Computed values

Task: estimate the r2SCAN+rVV10 result for Al₂Te₅ in C2/m.
Answer: E_f -0.38 eV/atom

Q: What does DD-r2SCANH with spin-orbit coupling give for Rb₂MgBr₄ in I4/mmm?
A: The computed band gap is 6.83 eV.

Q: What does r2SCAN+rVV10 give for Hf2Se3 in P63/mmc?
A: The mass density is 8.41 g/cm3, the energy relative to competing phases is 104 meV per atom, the cohesive energy of the solid is 5.67 eV/atom and the DOS at EF is 0.19 per eV per atom.

Task: estimate the HSE06, as a correction to r2SCAN result for the (01-12) surface of Cs2PrTe2I in P-3m1 (against: GaAs) (remark: 4f levels left out).
Answer: HSE06 depth of the valence band maximum below the vacuum level 4.73 eV and depth of the HSE06 conduction band minimum below the vacuum level 2.45 eV

Task: estimate the r²SCAN result for CaPtSn in P6̄2m.
Answer: volume 22.1 Å3/atom

Q: What does RPBE give for CuAl31As31I in R3m (compare: mixture)?
A: The bandgap computed using the RPBE functional is 0.93 eV.

Q: What does r2SCAN+rVV10 give for the (102) surface of HgZnSi₂As₄ in I4̄?
A: The surface energy per unit area is 0.81 J m⁻².

Q: What does r²SCAN give for Tl₂TiF₆ in P3̄m1?
A: The E_f is -3.00 eV/atom.

Q: What does r2SCAN+rVV10 give for Cu₃Te₄ in P3̄m1?
A: The magnetic moment is 0.00 μB/atom.

Q: What does r2SCAN+D4 give for Ti₂Nb₄N₃Cl₅F in Cm?
A: The magnetic moment is 0.00 μB/atom.

Q: What does r²SCAN give for Ni₈IrAl₈Si₂ in R3m?
A: The magnetic moment is 0.00 μB/atom.

Q: What does r²SCAN give for Ba₃Ca₂Ge₃ in Cmcm?
A: The mass density is 4.34 g/cm3, the energy relative to competing phases is 95 meV per atom, the cohesive energy of the solid is 3.36 eV/atom and the DOS at EF is 0.03 per eV per atom.

Q: What does r²SCAN give for Sc₄V₆C₉ in C2/m?
A: The computed band gap is 0.00 eV.

Q: What does PBEsol+U+V (U and V by linear response) give for BaHf3V8O24 in P-1 (element: V)?
A: The maximum local magnetic moment (PBEsol+U+V) is 0.73 μ_B.

Task: estimate the the study of adsorption in HSE06+D4 (starting from r2SCAN's structures) result for the (112) surface of YVO3 in Pnma (slab: large).
Answer: HSE06+D4 adsorption energy of hydrogen -0.28 eV

Q: What does r²SCAN give for the (101) surface of Hf₅Si₄ in P4₁2₁2?
A: The workfunction is 4.47 eV.

Task: estimate the r²SCAN result for LiMg₂Al₂NbSi₂O₁₂ in P2₁.
Answer: B0 62 GPa

Q: What does HSE give for InSiS in R3̄m?
A: The computed direct gap Eg^dir is 1.61 eV and the computed SOC-corrected band gap is 1.61 eV.

Task: estimate the r2SCAN+rVV10 result for As₆S₅ in P1.
Answer: B0 12 GPa

Q: What does the RPA on formation and cohesion (on r2SCAN's orbitals) give for lithium zinc nitride in F4̄3m?
A: The E_f (RPA) is -0.39 eV/atom and the RPA cohesive energy is 2.83 eV/atom.
Experimentally, it has a formation enthalpy of -0.475 eV/atom (powder, high-temperature oxide melt drop solution calorimetry).

Q: What does r²SCAN give for BaB₆C₁₅N₃ in R32?
A: The magnetic moment is 0.00 μB/atom.

Task: estimate the r2SCAN+rVV10 result for a V_Cd× center in Cd₂Sn₂SbAs₃ in C2.
Answer: ΔM_tot per vacancy 0.00 μ_B

Task: estimate the GGA-PBEsol result for the (114) surface of Nb₂CoOsSn₂ in I4̄2d (no spin).
Answer: surface energy per unit area 2.09 J m⁻²

Q: What does HSE give for Mg3Sc(AsO4)(SO4)3 in P-4m2?
A: The computed band gap is 6.54 eV.